First-principles data

formula & symmetry & case & experiment & method & bulk modulus B0 [GPa] \\
\hline
LaHgCd & P6/mmm & - & - & r2SCAN meta-GGA & 52 \\
Sc3Ni2ZnAl3 & P-6 & - & - & r2SCAN meta-GGA & 108 \\
Ga(OH)F2 & Cc & - & - & r²SCAN+rVV10 & 81 \\
wolframite-type magnesium tungstate & P2/c & treated as non-magnetic & MgWO4 (wolframite, P2/c): bulk modulus 160 GPa (powder, high-pressure x-ray diffraction) & r2SCAN meta-GGA & 150 \\
SrCaZn2Si2 & P-3m1 & treated as non-magnetic & - & r2SCAN meta-GGA & 58 \\
MgAuIn & P-62m & - & - & DFT (PBE) & 65 \\
Eu3InO & Pm-3m & - & - & r2SCAN meta-GGA & 50 \\
V4WN5 & P-6m2 & - & - & DFT (PBE) & 336 \\
Ta2FePtSn2 & R3m & - & - & r2SCAN meta-GGA & 180 \\
LaRu2IrBe2 & Cmmm & - & - & r2SCAN meta-GGA & 165 \\
EuPtBi & P63/mmc & - & - & r2SCAN meta-GGA & 61 \\
Sc2BC2 & I4/mmm & - & - & DFT (PBE) & 139 \\